- Ta3Ga2 (P4/mbm), electrons in the conduction band: r2SCAN + SOC (remark: The undoped crystal's own electrons and holes change the coefficient by 10 μV/K or more up to 10²¹ per cm³ at 300 K, up to 10²¹ at 600 K and up to 10²¹ at 900 K, and the second set's often at heavier doping and lower temperature too. Those values, of which some even have their sign reversed, hang on the overlap, and on giving electrons and holes the same relaxation time. HSE06 gives these bands no gap) Seebeck coefficient α for a doping density of 1e+18/cm³ at 900 K 24 uV/K, Seebeck coefficient α for a doping density of 1e+19/cm³ at 900 K 24 uV/K, Seebeck coefficient α for a doping density of 1e+20/cm³ at 900 K 24 uV/K, Seebeck coefficient α for a doping density of 1e+21/cm³ at 900 K 25 uV/K
- CaMg2WN4 (Pmn2_1), at 600 K: r²SCAN wavenumber below which modes carry 50% of the heat in a polycrystal with 100 nm grains 85 cm⁻¹, wavenumber below which modes carry 90% of the heat in a polycrystal with 100 nm grains 249 cm⁻¹
- Ag6SiO4(SO4) (I4_1/amd), at 300 K: r²SCAN median free path of the heat carriers 11 nm, median group speed of heat-conducting phonon modes 1.8 km/s, median relaxation time of heat-carrying phonons 5.3 ps
- Lu2Ti2O7 (C2/m), at 300 K: r²SCAN phonon thermal conductivity in the a direction inside one 100 nm grain 4.3 W m⁻¹ K⁻¹, lattice thermal conductivity along the b axis within a single 100 nm grain 3.4 W m⁻¹ K⁻¹, phonon thermal conductivity in the c direction inside one 100 nm grain 3.5 W m⁻¹ K⁻¹
- AgCd2GaS4 (I-42m): r²SCAN volume 23.4 Å³/atom [experiment: AgCd2GaS4 (Pmn21): volume = 23.30 Å³/atom (293 K, diffraction)]
- CaBi2ZrO6 (R3): r²SCAN phonon frequency ω of the mode with the highest Raman intensity 75 cm⁻¹, % of total integrated Raman intensity in the dominant peak 29, scattering efficiency of the most intense Raman band 1000 ×10⁻⁹ per cm per sr, Raman efficiency (total) 3500 ×10⁻⁹ per cm per sr, mean ε∞ 5.07
- Sr2YTaO6 (P2_1/c), at 300 K: r²SCAN size of cubic forces relative to harmonic forces in per cent for classical thermal motion 15, percent of heat-carrying phonon scattering due to four-phonon processes 11, coherences' conductivity κC as a percentage of total lattice thermal conductivity 16
- Tm2Si2O7 (C2/m), at 600 K: r²SCAN 50% quantile of the κL-weighted phonon frequency distribution 60 cm⁻¹, 90% quantile of the κL-weighted phonon frequency distribution 331 cm⁻¹
- Hf5ZnSb3 (P6_3/mcm): r²SCAN maximum phonon energy 27 meV
- Co3V2O8 (Cmc21): r2SCAN+U and HSE06 maximum longitudinal piezoelectric stress coefficient 0.08 C/m2, maximum longitudinal piezoelectric coefficient d33* 0.5 pC/N, highest piezoelectric d constant for shear deformation 1.2 pC/N, unsigned hydrostatic piezo coefficient dh 0.3 pC/N, maximum g33 over all directions 5.0 mV m/N, maximum piezoelectric coupling k² for the thickness mode 0.0 %
- C4H6AgN3O3S (P-1), mobile holes (h⁺): r2SCAN + SOC (remark: The holes are so heavy that they may hop rather than move in bands, which the calculation assumes) Seebeck coefficient α for a doping density of 1e+18/cm³ at 900 K 818 uV/K, Seebeck coefficient α for a doping density of 1e+19/cm³ at 900 K 619 uV/K, Seebeck coefficient α for a doping density of 1e+20/cm³ at 900 K 420 uV/K, Seebeck coefficient α for a doping density of 1e+21/cm³ at 900 K 218 uV/K
- MgBe2Se3 (Cc): r²SCAN specific heat capacity at constant volume cV (T = 298 K) 0.453 J/(g K)